Co3Pd3In2Bi2 (Pmm2), +1% biaxial strain in the (010) plane / PET-OMat-S (machine-learned potential) / V/N: 19 A^3/atom
PdPt₃Ni₄Si₈ (No. 6) / DFT-PBEsol / V/N: 13 A^3/atom
TaNbP2 (Imm2), -1% uniaxial strain along [100] / DFT-PBEsol / V/N: 15 A^3/atom
MnP-type iridium monosilicide / PET-OMAD-S (machine-learned potential) / V/N: 14 A^3/atom; vs lab value: volume 13.99 Å³/atom (diffraction)
bismuth antimonide (BiSb) (No. 216) / PET-OMat-S (machine-learned potential) / V/N: 46 A^3/atom
SiC₃ (No. 115), (001) in-plane biaxial strain of +4.5% / GFN1-xTB (tight binding) / V/N: 9 A^3/atom
Ti₄Nb₄Si₅Ge₃ (No. 6), +0.75% uniaxial deformation along [100] / DFT-PBEsol / V/N: 15 A^3/atom
Ba₂SnTiO₆ (No. 123), (110) in-plane biaxial strain of -1% / DFT-PBEsol / V/N: 13 A^3/atom
NaLaSn₂O₆ (No. 44), at 12 gigapascals / MACE-MPA-0 (machine-learned potential) / V/N: 12 A^3/atom
WMoO₆ (No. 99), at 3 gigapascals / PET-MAD-S 1.6 (machine-learned potential) / V/N: 14 A^3/atom
IrNiSi₂ (No. 31) / optB88-vdW / V/N: 14 A^3/atom
theta-tantalum nitride (No. 187) / PET-MAD-S 1.6 (machine-learned potential) / V/N: 11 A^3/atom; vs lab value: volume 10.78 Å³/atom (diffraction)